DFT results

Task: estimate the r2SCAN result for triclinic Ba3Bi2F12 (P1).
Answer: calculated lowest direct bandgap 5.87 eV and calculated band-gap energy (incl. SOC) 4.84 eV

Q: What does HSE06 give for tetragonal K2CaCeF8 (I-4m2)?
A: The calculated lowest direct bandgap is 4.69 eV, the calculated band-gap energy (incl. SOC) is 4.52 eV and the calculated spin-orbit-corrected direct band-gap energy is 4.54 eV.

Task: estimate the HSE06 result for orthorhombic PbAlO(BO3) (Pbcn).
Answer: calculated lowest direct bandgap 3.72 eV, calculated band-gap energy (incl. SOC) 3.57 eV and calculated spin-orbit-corrected direct band-gap energy 3.57 eV

Q: What does HSE06 give for orthorhombic CuGa2O(SeO3)3 (Pmna)?
A: The calculated lowest direct bandgap is 3.40 eV.

Q: What does HSE06 give for PuTa3O10 (Fddd)?
A: The calculated lowest direct bandgap is 4.34 eV.

Q: What does HSE06 give for monoclinic Sn2SeS3 (Pm)?
A: The calculated lowest direct bandgap is 1.92 eV, the calculated band-gap energy (incl. SOC) is 1.75 eV and the calculated spin-orbit-corrected direct band-gap energy is 1.89 eV.

Task: estimate the HSE06 result for trigonal AcCoTcO6 (P312).
Answer: calculated lowest direct bandgap 1.92 eV

Task: estimate the HSE06 result for rhombohedral AgBiIn4S8 (R3m).
Answer: calculated lowest direct bandgap 1.07 eV, calculated band-gap energy (incl. SOC) 0.65 eV and calculated spin-orbit-corrected direct band-gap energy 1.08 eV

Task: estimate the r²SCAN+U result for rhombohedral Sr2La2CoW2O12 (R-3m).
Answer: calculated lowest direct bandgap 2.52 eV and calculated band-gap energy (incl. SOC) 2.28 eV

Q: What does r²SCAN+rVV10 give for Tl2HfBr4F2 (C2/m)?
A: The calculated lowest direct bandgap is 3.58 eV and the calculated band-gap energy (incl. SOC) is 3.35 eV.

Q: What does GW (G0W0@r²SCAN) give for Ca2BiFeO6 (C2/m)?
A: The calculated lowest direct bandgap is 1.93 eV, the QP renormalization factor Z_VBM is 0.67 and the quasiparticle residue at the bottom of the conduction band is 0.70.

Task: estimate the HSE06 result for monoclinic K3InCl6 (P2_1/c).
Answer: calculated lowest direct bandgap 5.02 eV and calculated band-gap energy (incl. SOC) 5.02 eV

Q: What does HSE06 give for triclinic K2Fe(SeO4)2·2H2O (P-1)?
A: The calculated lowest direct bandgap is 3.14 eV.

Task: estimate the HSE06 result for tetragonal Li6WN4 (lithium nitridotungstate) (P4_2/nmc).
Answer: calculated lowest direct bandgap 4.34 eV, calculated band-gap energy (incl. SOC) 4.30 eV and calculated spin-orbit-corrected direct band-gap energy 4.33 eV

Q: What does HSE06 give for α-Ga4GeO8?
A: The calculated lowest direct bandgap is 4.27 eV and the calculated band-gap energy (incl. SOC) is 4.25 eV.

Task: estimate the r²SCAN+rVV10 result for monoclinic C5H8CuO5 (P2_1/c).
Answer: calculated lowest direct bandgap 1.82 eV

Q: What does HSE06 give for LiTl2PS4 (Fddd)?
A: The calculated lowest direct bandgap is 2.79 eV, the calculated band-gap energy (incl. SOC) is 2.60 eV and the calculated spin-orbit-corrected direct band-gap energy is 2.65 eV.

Task: estimate the HSE06 result for Rb3VO3S (P21/m).
Answer: calculated lowest direct bandgap 4.39 eV and calculated band-gap energy (incl. SOC) 4.38 eV

Q: What does r²SCAN+rVV10 give for rhombohedral LiAgSn2Cl6 (R3)?
A: The calculated lowest direct bandgap is 3.70 eV and the calculated band-gap energy (incl. SOC) is 3.53 eV.

Task: estimate the HSE06 result for BaMg5Bi4 (P-3m1).
Answer: calculated lowest direct bandgap 0.66 eV and calculated band-gap energy (incl. SOC) 0.00 eV

Q: What does HSE06 give for cubic Fr2NaUCl6 (Fm-3m)?
A: The calculated lowest direct bandgap is 2.87 eV.

Q: What does HSE06 give for orthorhombic Sr3PbTe4 (Pmmm)?
A: The calculated lowest direct bandgap is 2.18 eV, the calculated band-gap energy (incl. SOC) is 1.79 eV and the calculated spin-orbit-corrected direct band-gap energy is 1.81 eV.

Task: estimate the HSE06 result for trigonal NaRaCuF6 (P312).
Answer: calculated lowest direct bandgap 4.22 eV and calculated band-gap energy (incl. SOC) 4.16 eV

Q: What does HSE06 give for triclinic C22H12S2 (P1)?
A: The calculated lowest direct bandgap is 1.95 eV and the calculated band-gap energy (incl. SOC) is 1.88 eV.

Q: What does r²SCAN+rVV10 give for trigonal RbLiTcCl6 (P-31c)?
A: The calculated lowest direct bandgap is 2.14 eV.

Task: estimate the r2SCAN result for tetragonal CsBa2Cr2H11 (I4/mmm).
Answer: calculated lowest direct bandgap 3.31 eV

Q: What does HSE06 give for orthorhombic CsCuBeS2 (Cmme)?
A: The calculated lowest direct bandgap is 2.88 eV and the calculated band-gap energy (incl. SOC) is 2.85 eV.

Q: What does HSE06 give for triclinic BaBiCoO4 (P-1)?
A: The calculated lowest direct bandgap is 3.64 eV and the calculated band-gap energy (incl. SOC) is 3.61 eV.

Task: estimate the HSE06 result for TaO2 (I41/a).
Answer: calculated lowest direct bandgap 1.60 eV, calculated band-gap energy (incl. SOC) 1.32 eV and calculated spin-orbit-corrected direct band-gap energy 1.58 eV
When TaO2 (P42/mnm) is measured, the band gap is 0.3 eV (film, spectroscopic ellipsometry).

Task: estimate the HSE06 result for trigonal BaCo2P2 (P3_221).
Answer: calculated lowest direct bandgap 0.71 eV, calculated band-gap energy (incl. SOC) 0.55 eV and calculated spin-orbit-corrected direct band-gap energy 0.62 eV

Task: estimate the HSE06 result for triclinic C11H10N4O3S2 (P-1).
Answer: calculated lowest direct bandgap 3.45 eV and calculated band-gap energy (incl. SOC) 3.45 eV

Task: estimate the HSE06 result for dittmarite-type KMgPO4·H2O.
Answer: calculated lowest direct bandgap 6.97 eV and calculated band-gap energy (incl. SOC) 6.95 eV